Computed values

Crystal; Space group; lab value; Method; Result
Al7CoLi3Ni3; R3m, No. 160; -; a learned potential, on slabs that it relaxed and DFT didn't; "average surface energy of the equilibrium crystal shape from slabs relaxed with a machine-learned potential rather than DFT 1.66 J m-2; Wulff area fraction of the main facet family from slabs relaxed with a machine-learning potential but not with DFT 26 %; Wulff shape flatness (MLIP-relaxed slabs, no DFT relaxation) 1.04; equilibrium morphology elongation (slabs optimised with an ML potential, not with DFT) 1; sphericity Ψ of the Wulff construction from slabs optimized with a machine-learned interatomic potential and not with DFT 0.96"
YAuO2; R-3m; -; HSE06 hybrid DFT; magnetic moment per atom 0.00 Bohr magnetons per atom
AcAu2; P6/mmm, No. 191; -; DFT (PBE); E_f -0.85 eV per atom
BSc2; R-3m, No. 166; -; DFT (PBEsol); "mass per unit volume 3.04 g/cm³; electronic DOS g(E_F) 1.12 per eV per atom"
BNbSi; Cmcm, No. 63; -; r2SCAN meta-GGA; bulk resistivity at room temperature 9.6 μΩ cm
BaPd2Sb2; I4/mmm, No. 139; -; r2SCAN, from the optical spectrum; free-carrier plasma frequency ω_p 4.87 eV
Cu2Si2Yb; I4/mmm, No. 139; -; r2SCAN meta-GGA; electrical resistivity of a square nanowire 8 nm wide at 300 K (r2SCAN) 18.0 μΩ cm
AsMo6Ru; Pm-3, No. 200; -; r2SCAN meta-GGA; E_f -0.01 eV per atom
Zr6AgBi2; P-62m; -; DFT (PBEsol); bulk resistivity at room temperature 66.3 μΩ cm
BaGeHf2S6; Pmc2_1, No. 26; -; r2SCAN, of the electrons alone, at long wavelengths; "real part of the refractive index 2.554; birefringence 0.447"
CrS3Y; Pnma, No. 62; -; r2SCAN meta-GGA; average electron effective mass 0.54 m_e
Na3NbS3Se; R3m, No. 160; -; an independent-particle absorption spectrum (r2SCAN+D3, shifted to HSE06's gap); "photon energy at which the absorption coefficient reaches 1 μm⁻¹ 2.58 eV; independent-particle electronic dielectric constant 5.64; polarization anisotropy of the absorption onset 0.01 eV; calculated absorption onset offset E_onset − E_g 0.00 eV"
Sb2O3; Cc; "Sb2O3 (Fd-3m): volume 17.17 Å³/atom (diffraction); Sb4O6 (cubic, Fd-3m): formation enthalpy -1440.6 kJ/mol (298 K)"; a learned potential, on a structure that the potential relaxed and DFT didn't; "MLIP-relaxed volume (no DFT relaxation) 16.29 A^3/atom; E_f (MLIP energy and geometry, not DFT-relaxed) -1.460 eV per atom; MLIP energy above competing phases (MLIP-relaxed structure, no DFT relaxation) 27 meV atom⁻¹"
ThCoSi2; Cmcm; -; r2SCAN meta-GGA; calculated E_gap 0.00 eV
CuNa3S6Sn2; P6_3, No. 173; -; r2SCAN, of the electrons alone, at long wavelengths; "real part of the refractive index 2.544; birefringence 0.568"
CaI3Na; Pnma, No. 62; -; r2SCAN+rVV10, averaged at 300 K; average effective mass of holes 1.28 m_e
RuSi3Y; I4mm, No. 107; -; PBEsol, quasi-harmonic to first order; "average linear thermal expansion coefficient at 300 K (PBEsol) 9.1 ×10⁻⁶ K⁻¹; mean linear CTE (300–1000 K, PBEsol) 9.8 ×10⁻⁶ K⁻¹; average Grüneisen parameter at 300 K (PBEsol) 1.59; isochoric thermal pressure coefficient at 300 K calculated with the PBEsol functional 3.52 MPa/K"
S4SnSr2; Ama2, No. 40; -; G₀W₀@r2SCAN (with r2SCAN's spin-orbit coupling added); "calculated smallest direct gap from G0W0 with spin-orbit coupling 4.17 eV; calculated E_g,dir − E_g (G0W0+SOC) 0.00 eV"
Cu4HfLi; F-43m, No. 216; -; r2SCAN meta-GGA; "mass per unit volume 8.96 g/cm³; decomposition energy (negative if stable) 39 meV atom⁻¹; crystal binding energy relative to isolated atoms 4.01 eV per atom; electronic DOS g(E_F) 0.56 per eV per atom"
LuZnPO; R-3m; -; r2SCAN meta-GGA; "mass per unit volume 7.58 g/cm³; decomposition energy (negative if stable) -6 meV atom⁻¹; crystal binding energy relative to isolated atoms 5.04 eV per atom"
NSr2; R-3m, No. 166; -; DFT (PBEsol); magnetic moment per atom 0.00 Bohr magnetons per atom
CsLaHg2Cd2; P63/mmc; -; r2SCAN meta-GGA; "mass per unit volume 7.31 g/cm³; decomposition energy (negative if stable) 29 meV atom⁻¹; crystal binding energy relative to isolated atoms 1.63 eV per atom; electronic DOS g(E_F) 0.74 per eV per atom"
rhombohedral C6Ca; -; -; r2SCAN meta-GGA; cell volume per atom 10.3 A^3/atom
Ta2NbSi; I-4; -; the learned potential PET-MAD (at r2SCAN's structures); "formation energy predicted by a machine-learning potential -0.466 eV per atom; E − E(mixture or other trial) by ML potential 17 meV atom⁻¹; MLIP pressure at the DFT cell 0.1 GPa"